{"compound": "copper disulphide (CuS2)", "space_group": "Pnnm, no. 58", "measured": "CuS2 (P21): volume 15.46 Å³/atom (293 K, diffraction)", "method": "PBEsol", "volume [Å³ per atom]": 16}
{"compound": "ordered Sc0.5Al0.5N", "space_group": "P-4m2, no. 115", "system": "-2.4% (001) biaxial strain", "method": "PBE", "remark": "without LO-TO splitting", "highest zone-center phonon frequency [cm⁻¹]": 672}